LDA run on Ni1 Si4 Ti1 (space group R-3m, #166), +0.75% uniaxial strain along [11-20] finished: mean atomic volume = 14.1 Å³/atom
PBEsol run on Al1 As1 Bi1 In1 (space group Pmmn, #59) finished: mean atomic volume = 23.9 Å³/atom
PET-OMAD-S (machine-learned potential) run on Co3 Pt1 Si4 (space group R3, #146) finished: mean atomic volume = 11.4 Å³/atom
HSE06 run on In4AlPAs4 (space group R3m), -2% uniaxial strain along [11-20] finished: mean atomic volume = 26.5 Å³/atom
LDA run on O1 Ti3 (space group R-3c, #167) finished: mean atomic volume = 12.9 Å³/atom; vs measured: O1 Ti3 (P-31c): volume 13.72 Å³/atom (diffraction)
PBEsol run on MgHfGa2 (space group P4/mmm) finished: mean atomic volume = 17.2 Å³/atom
rigid-ion Morse (force field) run on 2H-copper aluminum oxide (space group P63/mmc, #194), +1.6% biaxial strain in the (10-10) plane finished: mean atomic volume = 10.1 Å³/atom; vs measured: unstrained CuAlO2 (P63/mmc): volume 9.99 Å³/atom (diffraction)
PET-MAD-S 1.6 (machine-learned potential) run on Cu10 In1 Sn1 (space group C2/m, #12) finished: mean atomic volume = 13.1 Å³/atom
r2SCAN+D3(BJ) run on Br3 Hg1 Li1 (space group C2/m, #12), -0.5% biaxial strain in the (001) plane finished: mean atomic volume = 28.7 Å³/atom
r2SCAN run on SrMgPtGe2 (space group I-4m2), +2.25% biaxial strain in the (001) plane finished: mean atomic volume = 21.1 Å³/atom
SCAN run on Al2 B1 In1 N4 (space group P-42m, #111), at 2.5 GPa finished: mean atomic volume = 10.1 Å³/atom
PET-OMAD-S (machine-learned potential) run on Al1 B1 Ga4 N6 (space group R3, #146), at 8 GPa finished: mean atomic volume = 9.8 Å³/atom
r2SCAN run on Mg2Zn3S4Se (space group Imm2) finished: mean atomic volume = 21.4 Å³/atom
HISS+SOC run on ordered Cd0.5Hg0.5S0.25Se0.75 (space group P3m1, #156) finished: mean atomic volume = 27.6 Å³/atom
PBEsol run on Al5Sb3Te3 (space group Pmm2) finished: mean atomic volume = 30.4 Å³/atom
rev-vdW-DF2 run on Hf1 K2 Na2 Te4 (space group C222, #21) finished: mean atomic volume = 40.3 Å³/atom
PET-OMat-S (machine-learned potential) run on ordered SrNiRuSi1.5Ge0.5 (space group C2, #5), -1.5% biaxial strain in the (001) plane finished: mean atomic volume = 17.5 Å³/atom
HSE06 run on AuNi7 (space group Fm-3m) (remark: doubtful) finished: mean atomic volume = 12.3 Å³/atom
PBEsol run on As2 Ga2 N1 Sb1 (space group Imm2, #44) finished: mean atomic volume = 20.6 Å³/atom
r2SCAN+D3(BJ) run on In2 S1 Y2 (space group R-3m, #166), -1% biaxial strain in the (0001) plane finished: mean atomic volume = 25.7 Å³/atom
r2SCAN run on A15 tantalum finished: mean atomic volume = 18.5 Å³/atom; vs measured: Ta (P-421m): volume 18.41 Å³/atom (diffraction)
PBEsol run on Au1 Ca1 Ge2 Pd1 (space group I-4m2, #119) finished: mean atomic volume = 19.2 Å³/atom
r2SCAN+D3(BJ)-ATM run on Cd2 Mg3 S6 Zn1 (space group P3m1, #156) finished: mean atomic volume = 22.8 Å³/atom
LDA run on Cd1 Na2 O2 (space group I4/mmm, #139) finished: mean atomic volume = 14.3 Å³/atom
PBEsol run on Au1 Mg1 Pt1 Ti1 (space group F-43m, #216) finished: mean atomic volume = 16.1 Å³/atom
r2SCAN+rVV10 run on O8 Pd1 Pt1 Ru2 (space group Immm, #71) finished: mean atomic volume = 10.6 Å³/atom
r2SCAN run on Ag1 Cu2 Ni1 (space group P2/m, #10) (remark: doubtful) finished: mean atomic volume = 12.7 Å³/atom
LAK run on Al1 Au1 Zr1 (space group F-43m, #216) finished: mean atomic volume = 21.3 Å³/atom
SevenNet-l3i5 (machine-learned potential) run on Ge1 Mg1 O6 Sc2 (space group P-3m1, #164), +1.6% biaxial strain in the (0001) plane finished: mean atomic volume = 12.7 Å³/atom
r2SCAN run on As1 Ga2 O8 Ta1 (space group Cmmm, #65), -2.4% biaxial strain in the (010) plane finished: mean atomic volume = 9.9 Å³/atom
r2SCAN run on Ba1 Sb1 Zn2 (space group P4mm, #99) finished: mean atomic volume = 29.1 Å³/atom
PBEsol run on Ge2 Si1 (space group Imm2, #44), -4.5% uniaxial strain along [001] finished: mean atomic volume = 21.3 Å³/atom